Calculated properties

| formula | space group | system | expt. | functional | remark | calculated band gap E<sub>g</sub> [eV] |
|---|---|---|---|---|---|---|
| MoS<sub>3</sub> | Pnma | +1.2% (001) biaxial strain | - | rev-vdW-DF2 | - | 0.65 |
| CuPd<sub>2</sub>Ge | Pmmn | using the Pd<sub>2</sub>CuSn cell parameters | - | PBEsol | - | 0.00 |
| As2SSe2 | C2/m | at 0.5 GPa | As2SSe2 (amorphous) at ambient pressure: optical gap 1.94 eV | evGW@r2SCAN | - | 1.28 |
| Fe<sub>5</sub>Ge | Cmmm | - | - | SCAN+rVV10 | - | 0.00 |
| MoRuCo | Amm2 | +1% biaxial strain in the (001) plane | - | MGGAC | - | 0.00 |
| Ni<sub>6</sub>Pt<sub>2</sub>Fe<sub>6</sub>CoMn | Cm | - | - | HSE06 | - | 0.00 |
| Sn<sub>5</sub>SiC<sub>4</sub> | R3m | - | - | r2SCAN+rVV10 | - | 0.00 |
| AuZnI₃ | C2/m, no. 12 | - | - | HSEsol | doubtful: the cell's symmetry or starting geometry may have kept it from a lower structure | 1.74 |
| Ca3Al3Sn2NbO14 | P321 | - | - | r2SCAN0 | - | 5.97 |
| C8H12 | C2/c | at 6 GPa | - | HISS | - | 7.88 |
| Mo3VS8 | Cmcm | - | - | r2SCAN+rVV10 | - | 0.00 |
| ZnPdNiLa<sub>2</sub> | Imm2 | - | - | HSE06 | - | 0.00 |
| In<sub>2</sub>SrBa<sub>2</sub>As<sub>4</sub> | C2/m | +1.6% (001) biaxial strain | - | TPSS | - | 0.20 |
| Ti3PbO | Pm-3m | - | - | PBEsol+DMFT | - | 0.00 |
| KAg3ZrSe2S2 | Cmm2 | +2% biaxial strain in the (001) plane | - | HSE06 | - | 2.15 |
| WLiAgO<sub>4</sub> | C2 | C2 ordered phase | - | EV93 | - | 0.34 |
| Hg<sub>7</sub>S<sub>6</sub>Te | R-3m | - | - | BLYP | - | 0.00 |
| Ti2Sn | P63/mmc | +2.4% biaxial strain in the (10-10) plane | - | r2SCAN | - | 0.00 |
| CuIrS<sub>4</sub> | P2/m | - | - | PBE0 | - | 1.17 |
| Hg<sub>3</sub>S<sub>2</sub>Se | P6<sub>3</sub>mc | at a pressure of 2 GPa | - | HSE06 | - | 0.16 |
| Ni<sub>3</sub>Pt<sub>2</sub>Mo<sub>3</sub>Mn<sub>2</sub> | P4/mmm | -1% (110) biaxial strain | - | PBEsol+DMFT | - | 0.00 |
| SiGeS4 | I-4 | - | - | HSE12s | - | 3.78 |
| CuNbO3 | P21/c | -2% biaxial strain in the (001) plane | unstrained CuNbO3 (C2/m): band gap 2.0 eV | evGW@r2SCAN | - | 1.55 |
| NiPt<sub>2</sub>Ta<sub>3</sub> | P2<sub>1</sub>/m | using the Zr<sub>3</sub>Pt<sub>2</sub>Ni cell parameters | - | PBEsol | - | 0.00 |
| Br | Cmce | - | - | HSE06+D3 | - | 2.95 |
| TaAsTe | P4/nmm | - | - | PBEsol | - | 0.00 |
| Ba4Sn3Ge9 | Cm | +1.6% uniaxial strain along [001] | - | HSE03 | - | 0.00 |
| CuPdPtMn | F-43m | - | - | PBEsol+DMFT | not the ground state | 0.00 |
| ZrMnY<sub>2</sub>S<sub>6</sub> | R3 | (10-10)-plane biaxial strain: +1.6%, cell clamped out of plane | - | r2SCAN | - | 1.81 |
| CrB-type ScSi | - | at a pressure of 8 GPa | ScSi (Cmcm) at ambient pressure: band gap 0 eV (metallic, no gap) | HSE06 | - | 0.00 |
| Cu<sub>3</sub>AgCo<sub>2</sub> | P4/mmm | - | - | PBEsol+SOC | - | 0.00 |
| CdSbO2F | P21/m | - | - | HSEsol | - | 2.98 |